| Formula | Symmetry | Theory | Result | observed |
|---|---|---|---|---|
| rhombohedral Sr<sub>4</sub>Pt<sub>2</sub>Cu | R-3m | r2SCAN meta-GGA | Im ε<sub>inter</sub> at ħω = 3 eV 7.7; Im ε<sub>inter</sub> at ħω = 5 eV 3.8 | - |
| cubic VCoRhZn | F-43m | r2SCAN meta-GGA | V/N 13 Å³/atom | - |
| orthorhombic Cr<sub>2</sub>B | Pnma | r2SCAN meta-GGA | V/N 10 Å³/atom | Cr2B (I4/mcm): volume = 9.67 Å³/atom (diffraction) |
| tetragonal CeOAt | P4/nmm | r2SCAN+rVV10 | mean Bader atomic volume of cerium 19.6 Å^3; mean Bader atomic volume of oxygen 13.3 Å^3; mean Bader atomic volume of astatine 48.2 Å^3 | - |